Computed values

Experiment gives SiO2 (amorphous) an electron mass of 0.5 m_e (film, tunnelling effective mass, thermally grown thin oxide, Fowler-Nordheim tunnelling). We ran DFT (r2SCAN) on β-cristobalite silica (space group I-42d) and found that its conduction-band effective mass is 0.55 m_0.
When fluorite-type AuGa<sub>2</sub> (uniaxially strained by -2.4% along [001]) is calculated with WC, the N(E) within ~0.2 eV of E<sub>F</sub> is 0.309 states/eV per atom, the mean Fermi velocity ⟨v<sub>F</sub>⟩ is 11.26 10⁵ m/s, the strain energy per atom is 1.339 meV/atom and the axial stress under uniaxial loading (tensile positive) is -0.998 GPa.
Experimentally, Ni3Sn2S2 (R-3m) at ambient pressure has a volume of 16.25 Å³/atom (diffraction). When shandite-type Ni<sub>3</sub>Sn<sub>2</sub>S<sub>2</sub> (space group R-3m) (pressure: 5 GPa) is calculated with DFT (PBEsol), the mean atomic volume is 15.0 Å³ per atom.
We ran GW (G0W0@PBE) on delafossite copper aluminum oxide (space group R-3m) and found that its theoretical lowest direct band-gap energy E<sub>dir</sub> is 3.510 eV.
When TiSiC<sub>2</sub> (space group P3m1) is calculated with GLLB-SC, the theoretical band-gap energy is 2.11 eV.
When CsCl-type rhodium aluminide (uniaxially strained by -0.5% along [111]) is calculated with DFT (PBEsol), the theoretical band-gap energy is 0.00 eV.
We ran rev-vdW-DF2 on CO2 (space group I-42d) (remark: doubtful) and found that its reciprocal of the direction-averaged inverse hole effective mass is 2.448 m_0.
Experiment gives unstrained BN (hexagonal, P63/mmc) a band gap of 6.5 eV (approximate value). We ran WC on w-boron nitride (space group P6<sub>3</sub>mc) (strained +1.5% in shear between [11-20] and [0001]) and found that its theoretical band-gap energy is 5.00 eV.
We ran DFT (PBE) on B20 PtAl (space group P213) (at 3 GPa) and found that its N(E) within ~0.2 eV of E<sub>F</sub> is 0.162 states/eV per atom.
We ran DFT (PBEsol) on ordered Sn<sub>0.5</sub>Ge<sub>0.5</sub>Se<sub>2</sub> (space group I-4) and found that its enthalpy of formation is -0.24 eV/atom.
We ran DFT (LDA) on Heusler ScPd<sub>2</sub>Al and found that its lowest zone-centre optic mode frequency (negative when imaginary) is 103.0 cm⁻¹.
In experiments on TiH2 (I4/mmm), the volume is 7.25 Å³/atom (diffraction). We ran CHGNet 0.3.0 (machine-learned potential) on ε-titanium hydride (remark: doubtful: it relaxed to a cell whose proportions differ from the given one's by over 8%) and found that its mean atomic volume is 7.2 Å³ per atom.